Computed values

Fe5Co2PtNi2 in P4mm, no. 99 by DFT-PBEsol -> volume 11.5 Å³ per atom
TiZr3O8 in I4/mmm, no. 139 by DFT-r2SCAN -> volume 10.6 Å³ per atom
TiSiO4 in Cmmm, no. 65, +3% biaxial strain in the (001) plane by DFT-r2SCAN -> calculated smallest direct gap 1.666 eV
B2 LaMg in Pm-3m, -1% biaxial strain in the (110) plane by DFT-PBE -> lowest optical phonon at the zone centre (negative if imaginary) 192.6 cm⁻¹
Rb2V2Sb2O7 in P-3m1, no. 164 by DFT-r2SCAN -> magnetic moment 0.00 μB per atom
InGaAl4N6 in Cm, no. 8 by PET-OMAD-S+D3(BJ) (machine-learned potential) -> volume 11.2 Å³ per atom
WPdGe in P4/nmm, no. 129 by DFT-r2SCAN -> formation energy 0.06 eV per atom
Ta2O5 in Cmmm, no. 65, +0.5% biaxial strain in the (001) plane by PET-OMat-S+D3(BJ) (machine-learned potential) -> volume 14.1 Å³ per atom; vs experiment: unstrained Ta2O5 (Pmmm): volume 12.73 Å³/atom (diffraction)
Hf2ZrTiO8 in C222, no. 21, +0.5% biaxial strain in the (001) plane by DFT-PBEsol -> lattice constant a 5.584 Å, lattice constant b 10.40 Å, lattice constant c 5.532 Å, density 6.452 g/cm³, mean distance to the nearest neighbour 2.004 Å, shortest distance from Ti to its first shell of neighbours 1.953 Å
BiSbSTe2 in R3m by PBE+D3(BJ) -> elastic constant C13 27.24 GPa, elastic constant C33 48.79 GPa, elastic constant C44 34.20 GPa, Poisson's ratio (Hill average) 0.252
AlBNP in P-6m2, no. 187, on the lattice of GaBNP by mBJ -> electron effective mass 0.33 electron masses
Ga4TeSe3 in P3m1, no. 156 by PBE+D3 -> hole mass (harmonic mean over directions) 0.153 m_e
hexagonal BaTiO3, -3% biaxial strain in the (0001) plane, other dimensions held by DFT-PBE (remark: doubtful) -> energy relative to the unstrained cell 28.24 meV/atom
fcc Pt, at 6 GPa by DFT-PBEsol -> density of states within about 0.2 eV of the Fermi level 1.729 states/eV per atom, mean Fermi velocity 4.442 10⁵ m/s
SnGeO4 in Cmmm, no. 65 by SevenNet-0 (machine-learned potential) -> volume 11.1 Å³ per atom
BaPtP in P213, +1.5% uniaxial strain along [111] by PET-OMAD-S (machine-learned potential) -> energy relative to the unstrained cell 1.578 meV/atom, uniaxial stress, positive in tension 1.474 GPa